According to r2SCAN+rVV10, K4PaNp3S8 (R-3m) has a mean atomic volume of 26.5 Å3/atom.
At the r²SCAN level, AgBiOSe (#29) shows a calculated E_gap of 1.04 eV. Experimentally, AgBiOSe (P4/nmm) has a band gap of 0.96 eV (powder, optical characterization).
At the r²SCAN level, CrNi₃Ir (#11) shows an EFG tensor eigenvalue V_zz for Cr of -1.65 ×10²¹ V/m², a quadrupole asymmetry parameter for chromium of 0.28, a size of the Cr NMR quadrupolar coupling C_Q of 5.97 MHz and a position of the highest-frequency peak in the chromium NQR spectrum of 3.02 MHz.
At the r²SCAN level, CaAg₄F₇ (#2) shows a total magnetic moment per atom of 0.00 Bohr magnetons per atom.
According to r2SCAN shifted to the HSE06 gap, CsTcF6 (R-3m) has a calculated E_onset − E_g of 0.08 eV, a photon energy hν at the 10 per micron onset of direct absorption of 5.40 eV, a coefficient of direct absorption for 589 nm light of 3.0 per μm and an ideal solar cell efficiency for a 0.5 μm thick absorber with direct absorption only of 7.3 %.
At the r²SCAN level, Mn2Pd5Au (Pbam) shows a mean atomic volume of 15.2 Å3/atom.
At the r²SCAN level, Ca₂HfRh₄As₃ (#115) shows a formation energy of -0.93 eV/atom.
At the r²SCAN level, Zr₂MnNi₂ (#71) shows a calculated E_gap of 0.00 eV.